First-principles data

1. hexagonal LaCrGe₃ [P6₃/mmc]: PBEsol net moment 0.24 μB per atom [experiment: saturation moment per atom = 0.25 μB (hexagonal)]